{"formula": "orthorhombic InI(111) covered by cubic NaCl(110)", "xc": "r2SCAN+rVV10", "separation work [J m-2]": 0.404, "closest atomic contact across the interface [Å]": 2.88, "interface dipole Δ [eV]": -0.529}
{"formula": "cubic TaC(100) covered by hexagonal La(0001)", "xc": "r2SCAN+rVV10", "separation work [J m-2]": 2.39, "closest atomic contact across the interface [Å]": 2.58, "contact potential difference Φ(La) − Φ(TaC) [eV]": -0.264}
{"formula": "P42/nmc ZrO2(001) on I-42m Cu2CdSnS4(001)", "xc": "r2SCAN+rVV10", "separation work [J m-2]": 0.336, "closest atomic contact across the interface [Å]": 2.14, "interface dipole Δ [eV]": -0.357}
{"formula": "Ti₅Re₂B₆", "sg": "Cmmm, #65", "case": "partner: Cu(111)", "xc": "r²SCAN", "work of adhesion Wad on Cu(111) (r2SCAN) [J m-2]": 3.58, "adhesion-to-cohesion ratio for contact with copper (111) at the r²SCAN level": 1.14}
{"formula": "cubic AlSb(110) covered by orthorhombic TaNi₃(010)", "xc": "r2SCAN+rVV10", "closest atomic contact across the interface [Å]": 2.35, "interface dipole Δ [eV]": 0.263}
{"formula": "hexagonal ZnS(10-10) [4H polytype] covered by trigonal PtSe₂(0001), fit 3", "xc": "r2SCAN+rVV10", "closest atomic contact across the interface [Å]": 2.62, "interface dipole Δ [eV]": -0.583}
{"formula": "BeZn2P2", "sg": "I41/amd", "xc": "r²SCAN", "magnetization M [μ_B/atom]": 0.00}
{"formula": "P63/mmc Tm(0001) on Fm-3m CaSe(100)", "xc": "r2SCAN+rVV10", "remark": "this method failed a lab check: work of separation", "separation work [J m-2]": 1.03}
{"formula": "cubic ScS(100)/cubic GaSb(100) interface, fit 2", "xc": "r2SCAN+rVV10 with HSE06 band edges", "remark": "this method failed a lab check: a barrier's change between two metals on one substrate", "barrier height ΦBn [eV]": 0.521, "barrier height ΦBp [eV]": 0.0936}
{"formula": "cubic GaSb(100) covered by cubic NbRh₃(100)", "xc": "r2SCAN+rVV10", "remark": "this method failed a lab check: work of separation", "separation work [J m-2]": 3.35}
{"formula": "P42/mnm IrO2(100) on P-3m1 CaMg2N2(0001)", "xc": "r2SCAN+rVV10", "remark": "this method failed a lab check: work of separation", "separation work [J m-2]": 2.08}
{"formula": "hexagonal MoS₂(0001) on top of cubic ZrO₂(111)", "xc": "r2SCAN+rVV10 with HSE06 band edges", "valence band offset ΔEv (positive if lower in ZrO₂) [eV]": 2.23, "conduction band offset ΔEc (positive if lower in ZrO₂) [eV]": -1.32}
{"formula": "cubic Cu(111)/monoclinic Sc₂Si₂O₇(110) interface", "xc": "r2SCAN+rVV10 with HSE06 band edges", "remark": "this method failed a lab check: a barrier's change between two metals on one substrate", "barrier height ΦBn [eV]": 1.83, "barrier height ΦBp [eV]": 4.56}
{"formula": "rhombohedral BaTiO₃(11-20) covered by cubic NaBr(100)", "xc": "r2SCAN+rVV10", "separation work [J m-2]": 0.409, "closest atomic contact across the interface [Å]": 2.28, "interface dipole Δ [eV]": -0.460}
{"formula": "cubic NaBr(100) covered by cubic Na(100)", "xc": "r2SCAN+rVV10", "closest atomic contact across the interface [Å]": 2.99, "interface dipole Δ [eV]": 0.512}
{"formula": "tetragonal Ga₂AsP(001) [zincblende (100)] covered by cubic LiBr(100)", "xc": "r2SCAN+rVV10", "separation work [J m-2]": 0.562, "closest atomic contact across the interface [Å]": 2.63, "interface dipole Δ [eV]": -0.520}
{"formula": "cubic NaF(100) on top of cubic ErNiSb(100)", "xc": "r2SCAN+rVV10 with HSE06 band edges", "remark": "4f levels left out", "valence band offset ΔEv (positive if lower in ErNiSb) [eV]": -6.99, "conduction band offset ΔEc (positive if lower in ErNiSb) [eV]": 1.45}
{"formula": "NaCuTa₂O₆(112) surface", "sg": "P4₂/nmc, #137", "xc": "r²SCAN", "remark": "perhaps lowered by a distortion", "surface energy per unit area [J m-2]": 1.41}
{"formula": "P21/m HfTe3(001) on P42/mnm GeO2(110)", "xc": "r2SCAN+rVV10", "remark": "this method failed a lab check: work of separation", "separation work [J m-2]": 0.328}
{"formula": "I4/mmm In(001) on Fm-3m BaSe(100)", "xc": "r2SCAN+rVV10", "remark": "this method failed a lab check: work of separation", "separation work [J m-2]": 0.543}
{"formula": "alpha-WB", "sg": "I4₁/amd, #141", "xc": "r²SCAN", "average volume per atom [Å³/atom]": 10.3, "experiment": "volume = 10.27 Å³/atom (diffraction)"}
{"formula": "P63/mmc Ti3Al(0001) on F-43m BeTe(110)", "xc": "r2SCAN+rVV10", "remark": "this method failed a lab check: work of separation", "separation work [J m-2]": 1.72}
{"formula": "cubic KF(100) on top of monoclinic CaGa₄O₇(110)", "xc": "r2SCAN+rVV10 with HSE06 band edges", "valence band offset ΔEv (positive if lower in CaGa₄O₇) [eV]": -2.52, "conduction band offset ΔEc (positive if lower in CaGa₄O₇) [eV]": 1.40}
{"formula": "Sc₂Ti₂V₃W₅B₈C₄", "sg": "Amm2, #38", "xc": "GGA-PBEsol", "heat of formation [eV atom⁻¹]": -0.69}